Simulation summary

barite-type lead chromate by r²SCAN+rVV10 with the gap of HSE06, with independent particles => Im(ñ) of the film at 248 nm 0.85, thin-film refractive index (n) at λ = 248 nm 2.42
Sr$_5$Ta$_4$O$_{15}$ (P$\bar{3}$c1) by hybrid DFT (HSE06) => net spin moment 0.00 μB/atom
gamma-tungsten trioxide by DFT (r2SCAN) => density 7.18 g/cm^3, energy relative to competing phases -48 meV atom⁻¹, crystal binding energy relative to isolated atoms 6.44 eV/atom; vs experiment: density = 7.16 g/cm³, cohesive energy = 2439.8 kJ/mol (atomisation enthalpy at 298 K)
Sr2Ga3Sn (P6/mmm) by DFT (r2SCAN) => width of the hyperbolic energy window 0.00 eV, chroma C* 11, L* 76.9, CIELAB red–green component -4, colour coordinate b* 10, smallest principal plasma frequency ħω_p 2.61 eV
Sc$_5$Al$_2$O$_2$ (Imma) by isotropic Eliashberg theory in r²SCAN => isotropic Eliashberg T$_c$ (r2SCAN, SOC-corrected where applicable) 0.0 K
beta-GaS (P63/mmc) by Boltzmann equation in r²SCAN+rVV10 => proportion of κ$_L$ due to wave-like phonon tunnelling at room temperature (Boltzmann equation, r2SCAN) 0.00 %, maximum-to-minimum directional phonon thermal conductivity ratio at room temperature from vdW-corrected r²SCAN 13.4, lattice thermal conductivity along the least conductive direction at room temperature (BTE, r2SCAN) 3.07 W m-1 K-1, mean relative phonon linewidth at room temperature (dispersion-corrected r2SCAN) 0.5 %, Tr(κ$_L$)/3 at room temperature from DFT (r2SCAN) and the Boltzmann transport equation 28.43 W m-1 K-1; vs experiment: thermal conductivity = 10 W/(m K) (single crystal, in the basal plane, 295 K, steady-state heat flow)
rock-salt neodymium monoselenide by phonons alone in r²SCAN, at 300 K => electron mean free path λ at room temperature (r2SCAN) 3.8 nm
(001)-oriented Ba$_5$Ga$_2$Bi surface (I4/mcm) by DFT (r2SCAN) => γ$_{surf}$ 0.41 J/m2
La$_4$C$_5$Cl$_2$ (C2/m) by DFT (r2SCAN) => average volume per atom 20.8 Å3/atom
DyTaO4 (C2/c), (010) surface by DFT (r2SCAN) (remark: 4f levels left out) => ionization potential 7.89 eV
AgCuAl$_2$Se$_4$ (I$\bar{4}$2m) by DFT (r2SCAN) => average volume per atom 23.0 Å3/atom
RbAu$_3$Al$_4$ (P4/mmm) by DFT (r2SCAN) => bulk modulus 23 GPa
Tm$_4$S$_3$ (R$\bar{3}$m) by r²SCAN+D4 => bulk modulus 91 GPa
MgVO$_3$ (Cmcm) by hybrid DFT (HSE06) => calculated bandgap energy 4.03 eV
MnSb$_4$O$_{12}$ (P1) by r²SCAN+U => shear modulus G 83 GPa, Young's modulus E 204 GPa
(110)-oriented La$_3$BiO$_7$ surface (Cmcm) by r²SCAN+rVV10 (remark: may be polar) => γ$_{surf}$ 1.19 J/m2
lanthanum fluorocarbonate (P$\bar{6}$2m) by r²SCAN+rVV10 => density 4.90 g/cm^3, energy relative to competing phases -42 meV atom⁻¹, crystal binding energy relative to isolated atoms 6.54 eV/atom
chalcopyrite CuAlSe2 (I-42d) by PBEsol, with HSE06's band energies => electron weighted mobility μ$_w$ (mobility × DOS mass^(3/2)) 69 cm²/(V s), μ$_e$ ∥ c in a uniaxial crystal 1100 cm²/(V s)
zirconium thallium carbide (P6$_3$/mmc) by DFT (r2SCAN) => ρ$_{el}$-ph (T = 300 K, lowest-resistivity direction) 10.67 uOhm cm
Nd$_4$Mg$_3$Co$_2$ (P2/m) by r²SCAN+DMFT at 600 K with a fixed double counting, paramagnetic, with an assumed rate for phonons (remark: with mostly assumed scattering) => DMFT-calculated specific electrical resistance at 600 K 88 uOhm cm, DMFT Seebeck coefficient at 600 K -6.9 μV K⁻¹
Pr$_2$ZnBi$_4$ (P$\bar{4}$m2) by DFT (r2SCAN) => average volume per atom 30.2 Å3/atom
(112)-oriented NbV$_2$B$_4$ surface (Immm) by DFT (r2SCAN) => γ$_{surf}$ 2.86 J/m2
LiHf$_3$S$_6$ (P$\bar{3}$m1) by r²SCAN+rVV10 => bulk modulus 46 GPa
KLa$_2$NbO$_6$ (C2/m) by r²SCAN with the gap of HSE06, with independent particles => max. principal optical refractive index extrapolated to zero photon energy 1.97, WDD single-effective-oscillator energy E$_o$ 9.6 eV